[PBE+D3(BJ)] tetradymite-type Sb2SeTe2 (space group R-3m), -0.8% biaxial strain parallel to (0001): lattice constant a = 4.153 Å, lattice constant c = 29.57 Å, density = 6.514 g/cm³, mean distance to the nearest neighbour = 2.978 Å, shortest distance from Se to its first shell of neighbours = 2.986 Å, longest distance from Se to its first shell of neighbours = 2.986 Å [observed: unstrained Sb2SeTe2 (rhombohedral tetradymite, R-3m): a = 4.178, c = 29.896 Å (300 K, hexagonal setting, powder XRD)]